First-principles data

1. Al$_{4}$GaBN$_{6}$ (No. 143), O at the N position (site 1 of 4), 1 in 18: DD-r2SCANH calculated widest DOS gap near the Fermi level E$_{F}$ 3.799 eV, calculated HOMO-LUMO gap 1.960 eV, total magnetic moment per cell 1 μB, maximum local spin moment 0.234 μB
2. GeBi$_{2}$Te$_{4}$ (No. 166), Mg at the Ge position, 1 in 4: r2SCAN+rVV10 calculated widest DOS gap near the Fermi level E$_{F}$ 0.950 eV, calculated HOMO-LUMO gap 0.950 eV [measured: undoped GeBi2Te4 (R-3m): band gap = 0.18 eV]
3. zinc-blende silicon carbide, O at the C position, 1 in 27: HSE calculated widest DOS gap near the Fermi level E$_{F}$ 2.063 eV, calculated HOMO-LUMO gap 0.402 eV [measured: undoped SiC (3C, F-43m): band gap = 2.39 eV (298 K)]
4. Pb$_{7}$S$_{5}$SeTe (No. 8), neutral antisite Se on the S sublattice (site 3 of 5), 42-atom cell: HISS calculated widest DOS gap near the Fermi level E$_{F}$ 0.969 eV, calculated HOMO-LUMO gap 0.969 eV
5. Cu2In2S3Te (C2): PBE0-1/3 calculated widest DOS gap near the Fermi level E$_{F}$ 2.549 eV, calculated HOMO-LUMO gap 2.549 eV
6. Rb2BaO2 (C2/m): HISS calculated widest DOS gap near the Fermi level E$_{F}$ 1.182 eV, calculated HOMO-LUMO gap 1.182 eV
7. K2HfPoO6 (Fm-3m): HSE calculated widest DOS gap near the Fermi level E$_{F}$ 2.404 eV, calculated HOMO-LUMO gap 2.371 eV
8. SnPb$_{3}$S$_{4}$ (No. 31): r²SCAN calculated widest DOS gap near the Fermi level E$_{F}$ 0.790 eV, calculated HOMO-LUMO gap 0.790 eV
9. NbAg$_{2}$LiSe$_{4}$ (No. 111): HSE calculated widest DOS gap near the Fermi level E$_{F}$ 1.979 eV, calculated HOMO-LUMO gap 1.979 eV
10. rhombohedral antimony(III) telluride: HSE calculated widest DOS gap near the Fermi level E$_{F}$ 0.528 eV, calculated HOMO-LUMO gap 0.528 eV [measured: band gap = 0.3 eV (300 K)]
11. delafossite CuYO$_{2}$ (No. 166), P at the O position, 1 in 26: r²SCAN calculated widest DOS gap near the Fermi level E$_{F}$ 2.096 eV, calculated HOMO-LUMO gap 0.000 eV [measured: undoped CuYO2 (phase not stated): optical gap = 3.5 eV]
12. AlIn$_{3}$P$_{2}$As$_{2}$ (No. 156): HSE calculated widest DOS gap near the Fermi level E$_{F}$ 1.172 eV, calculated HOMO-LUMO gap 1.172 eV
13. rubidium lanthanum tungstate (No. 12), S at the O position (site 4 of 5), 1 in 16: DD-RSH-CAM calculated widest DOS gap near the Fermi level E$_{F}$ 4.971 eV, calculated HOMO-LUMO gap 4.971 eV
14. TiCaN$_{2}$ (No. 59): CAM-B3LYP calculated widest DOS gap near the Fermi level E$_{F}$ 4.697 eV, calculated HOMO-LUMO gap 4.697 eV
15. Ag$_{2}$BaGeSSe$_{3}$ (No. 1), neutral vacancy on the Se sublattice (site 1 of 3), 32-atom cell: HSE12+SOC calculated widest DOS gap near the Fermi level E$_{F}$ 1.803 eV, calculated HOMO-LUMO gap 1.803 eV
16. aluminium niobate (No. 13): r²SCAN calculated widest DOS gap near the Fermi level E$_{F}$ 3.709 eV, calculated HOMO-LUMO gap 3.709 eV
17. Mn$_{3}$ZnO$_{7}$ (No. 148), neutral Mn interstitial, 44-atom cell: DD-PBE0 (remark: not the ground state) calculated widest DOS gap near the Fermi level E$_{F}$ 1.449 eV, calculated HOMO-LUMO gap 0.016 eV, total magnetic moment per cell 39 μB, maximum local spin moment 4.232 μB
18. Pb$_{6}$S$_{2}$SeTe$_{3}$ (No. 5): HSE calculated widest DOS gap near the Fermi level E$_{F}$ 0.915 eV, calculated HOMO-LUMO gap 0.915 eV
19. Mg3CdZn4S8 (P3m1), Bi substituting for Mg (site 1 of 3), 1 in 9: HSE calculated widest DOS gap near the Fermi level E$_{F}$ 1.563 eV, calculated HOMO-LUMO gap 0.000 eV
20. HZO (No. 109): GW (G0W0 from HSE06) calculated widest DOS gap near the Fermi level E$_{F}$ 6.401 eV, calculated HOMO-LUMO gap 6.401 eV
21. magnesium metasilicate post-perovskite, Pt at the Si position, 16.7% Pt: sX-LDA calculated widest DOS gap near the Fermi level E$_{F}$ 4.304 eV, calculated HOMO-LUMO gap 4.304 eV [measured: undoped MgSiO3 (enstatite, Pbca): band gap = 8.8 eV (300 K, normal-incidence specular reflectance)]
22. WBa$_{2}$O$_{5}$ (No. 62), Sr at the Ba position (site 1 of 2), 1 in 8: r²SCAN calculated widest DOS gap near the Fermi level E$_{F}$ 3.261 eV, calculated HOMO-LUMO gap 3.261 eV [measured: undoped WBa2O5 (Pnma): band gap = 3.9 eV (powder, UV-vis diffuse reflectance)]
23. GaIn$_{7}$As$_{7}$Sb (No. 8): HSE calculated widest DOS gap near the Fermi level E$_{F}$ 0.371 eV, calculated HOMO-LUMO gap 0.371 eV
24. TaBi$_{2}$NaO$_{6}$ (No. 146), Zr at the Ta position, 1 in 4: HSE calculated widest DOS gap near the Fermi level E$_{F}$ 2.894 eV, calculated HOMO-LUMO gap 0.928 eV, total magnetic moment per cell 1 μB, maximum local spin moment 0.167 μB